Ru3Cu2Al5 (P4/mmm) / MACE-MPA-0 (machine-learned potential) / bulk modulus B<sub>0</sub>: 157 GPa
BaMgCuAs2 (I-4m2) / GGA-PBEsol / bulk modulus B<sub>0</sub>: 55 GPa
L12 ScIr3 (Pm-3m) / GGA-PBEsol / bulk modulus B<sub>0</sub>: 274 GPa
ScGa<sub>2</sub>Cu<sub>3</sub>O<sub>6</sub> (C2/m) / PET-MAD-S 1.6 (machine-learned potential) / bulk modulus B<sub>0</sub>: 159 GPa
Mg<sub>2</sub>Cd<sub>3</sub>ZnS<sub>6</sub> (C222) / GGA-PBEsol / bulk modulus B<sub>0</sub>: 62 GPa
In<sub>5</sub>Al<sub>3</sub>P<sub>8</sub> (Cm) / GGA-PBEsol / bulk modulus B<sub>0</sub>: 74 GPa
AgCu<sub>2</sub>Pt (I-4m2) / EAM (force field) / bulk modulus B<sub>0</sub>: 138 GPa
CuAu-type CuInS<sub>2</sub> / LDA / bulk modulus B<sub>0</sub>: 84 GPa [lab value: CuInS2 (I-42d): bulk modulus = 75 GPa]
Ti2CuGe (P4/mmm) / GGA-PBEsol / bulk modulus B<sub>0</sub>: 144 GPa
MgYAuGa (F-43m) / MACE-MPA-0 (machine-learned potential) / bulk modulus B<sub>0</sub>: 73 GPa
Sn<sub>4</sub>S<sub>7</sub>Te (Pm) / rVV10 / bulk modulus B<sub>0</sub>: 33 GPa
Mg<sub>2</sub>Sc<sub>6</sub>C (Fm-3m) / HISS / bulk modulus B<sub>0</sub>: 65 GPa
RbKSeS (P3m1) / GGA-PBEsol / bulk modulus B<sub>0</sub>: 17 GPa
CsNaHgTe<sub>2</sub> (I-4m2) / vdW-DF-C09 / bulk modulus B<sub>0</sub>: 21 GPa
Mg<sub>4</sub>Sc<sub>4</sub>ZnAg (Cmmm) / SevenNet-l3i5 (machine-learned potential) (remark: doubtful: it relaxed to a cell whose proportions differ from the given one's by over 8%) / bulk modulus B<sub>0</sub>: 47 GPa
Li<sub>2</sub>MgSnSe<sub>3</sub>S (P1) / PET-OMAD-S (machine-learned potential) / bulk modulus B<sub>0</sub>: 33 GPa